Calculated properties

monoclinic Pt$_{10}$NiPd intermetallic (Cm); PBEsol+SOC (remark: doubtful); density of states within about 0.4 eV of the Fermi level 1.543 states/eV per atom; largest spin moment on one atom 0.680 μB; largest orbital moment on one atom, in size 0.026 μB
monoclinic Sc$_{4}$N$_{2}$O$_{3}$ (C2/m); r²SCAN (remark: doubtful); hole mass (harmonic mean over directions) 3.055 m_e
hexagonal lanthanum palladium arsenide (La$_{2}$PdAs$_{2}$) (P6$_{3}$/mmc), neutral point defect La$_{\mathrm{Pd}}$, 30-atom simulation cell; r²SCAN; mean outward shift of the defect site's first shell of neighbours 0.071 Å; largest shift of a host atom 0.338 Å
LaNiAgSi2 (P4/nmm), (100) surface, 6.3 Å film; WC (remark: doubtful); density of states within about 0.2 eV of the Fermi level 0.734 states/eV per atom
orthorhombic SrZn intermetallic (Pnma), (001)-oriented surface, 6.2 Å thick film; HSE (remark: doubtful: it includes the strain energy of another functional's geometry); surface energy 0.51 J/m2
cubic perovskite SrSiO$_{3}$, point defect Y$_{\mathrm{Sr}}$, 1-in-8 replacement; HSE (remark: doubtful: the moment doesn't fit the electron count, so bands are partly filled on this k-mesh); calculated widest gap near the Fermi level 4.158 eV; calculated gap between filled and empty levels 0.000 eV; net spin moment of the cell 0.750 μB; largest spin moment on one atom 0.059 μB
tetragonal indium aluminum phosphide (InAlP$_{2}$) (I-42d), (110)-oriented surface, 4.0 Å thick film; N12; calculated smallest direct gap 2.279 eV; vs expt.: In0.5Al0.5P (zincblende random alloy, F-43m): smallest direct gap 2.6 eV (film, low-temperature optical absorption)
rhombohedral CoCuAl$_{3}$ intermetallic (R3m); r²SCAN; net magnetic moment 0.34 μB/atom
tetragonal Ba$_{4}$ZnAl intermetallic (P4/mmm), neutral point defect Al$_{\mathrm{Zn}}$, 24-atom supercell, referenced to the pure elements; GGA-PBEsol; formation energy 0.03 eV
orthorhombic MgYHgTl intermetallic (Imm2); r²SCAN; volume 23.9 Å³/atom
hexagonal BiSeBr (P6$_{3}$mc), nanosheet, 2-layer stack; PBEsol+D3 (remark: doubtful); electron affinity 5.27 eV
tetragonal CuLaOTe (P4/nmm), point defect As$_{\mathrm{Te}}$, 1-in-8 replacement; r²SCAN; lattice constant a 4.163 Å; lattice constant c 9.319 Å; mean distance from the doped site to its 4 nearest neighbours 2.419 Å; change in volume per atom -1.325 %
rhombohedral magnesium lanthanum tin oxide (MgLa$_{2}$SnO$_{6}$) (R-3), point defect Zr$_{\mathrm{La}}$, 1-in-6 replacement; r²SCAN; substitution energy 2.68 eV
cubic PtAg$_{3}$ intermetallic (Pm-3m), point defect Ni$_{\mathrm{Pt}}$, 1-in-8 replacement; HSE; density of states within about 0.4 eV of the Fermi level 0.259 states/eV per atom
monoclinic Co$_{4}$Mo$_{4}$GeSi$_{3}$ (C2); r²SCAN+SOC; density of states within about 0.4 eV of the Fermi level 0.653 states/eV per atom
orthorhombic scandium zirconium nitride (Sc$_{2}$ZrN$_{3}$) (Immm), (001)-oriented surface, 9.5 Å thick film; HSE; work function 2.18 eV
monoclinic magnesium lead tin selenide (MgPbSn$_{4}$Se$_{6}$) (P2/m), neutral point defect v$_{\mathrm{Se}}$ (site 4 of 4), 24-atom supercell, referenced to the pure elements; r²SCAN; formation energy 2.07 eV
monoclinic Sc$_{6}$GeTe$_{5}$ (C2/m), (100)-oriented surface, 10.0 Å thick film; GGA-PBEsol; density of states within about 0.2 eV of the Fermi level 0.677 states/eV per atom
okayamalite (Ca$_{2}$B$_{2}$SiO$_{7}$), (100)-oriented surface, 7.1 Å thick film; optB88-vdW; calculated smallest direct gap 4.442 eV
wolframite-type NbScO$_{4}$ (P2/c), point defect Er$_{\mathrm{Sc}}$, 1-in-4 replacement; GGA-PBEsol; net spin moment of the cell 3 μB; largest spin moment on one atom 2.869 μB
orthorhombic indium tin molybdenum oxide (In$_{2}$SnMoO$_{8}$) (Cmmm), (010)-oriented surface, 10.4 Å thick film; WC; electron affinity 6.31 eV
tetragonal ZnAg$_{2}$SiO$_{4}$ (I-4); r²SCAN; lattice constant a 4.999 Å; lattice constant c 8.286 Å; density 5.985 g/cm³; mean distance to the nearest neighbour 1.864 Å; shortest distance between two atoms 1.638 Å
trigonal Au$_{3}$CuSn$_{4}$ intermetallic (P-3m1), neutral point defect v$_{\mathrm{Au}}$ (site 4 of 4), 48-atom supercell, referenced to the pure elements; DFT-LDA (remark: doubtful: it includes the strain energy of another functional's geometry); formation energy 0.73 eV
TiMo2Si6 (C222); r²SCAN; density 5.578 g/cm³; mean distance to the nearest neighbour 2.515 Å; lattice constant a 4.676 Å; lattice constant b 8.048 Å; lattice constant c 6.459 Å; mean distance from Si to its 10 nearest neighbours 2.629 Å
monoclinic mercury zinc selenide (HgZnSe$_{2}$) (Cm), (010)-oriented surface, 10.3 Å thick film; HSE; calculated smallest direct gap 1.701 eV
Cd3Zn5Se8 (Pmm2), neutral Cd-on-Zn antisite (site 1 of 5), 32-atom cell; HSE; calculated widest gap near the Fermi level 1.907 eV; calculated gap between filled and empty levels 1.907 eV
cubic Co$_{2}$AlGa intermetallic (Fm-3m); GGA-PBEsol; volume 11.3 Å³/atom
rhombohedral NiAgCu$_{2}$ intermetallic (R3m), (11-20)-oriented surface, 5.3 Å thick film; r²SCAN (remark: doubtful); spin polarisation near the Fermi level -32.23 %
hexagonal HfTiPd$_{4}$Al$_{2}$ intermetallic (P-6m2), (11-20)-oriented surface, 8.4 Å thick film; r²SCAN+D3(BJ); work function 4.48 eV
tetragonal hafnium tantalum niobium carbide (Hf$_{2}$TaNbC$_{4}$) (I4/mmm), neutral point defect v$_{\mathrm{Hf}}$, 32-atom simulation cell; rVV10; density of states within about 0.4 eV of the Fermi level 0.285 states/eV per atom
tetragonal WSiO$_{4}$ (I-4m2); GGA-PBEsol; volume 10.7 Å³/atom
orthorhombic lanthanum gold sulfide (LaAuS$_{2}$) (Pmma); r²SCAN (remark: doubtful: the gap is so narrow that the bands may be inverted); mean electron effective mass 0.50 m_e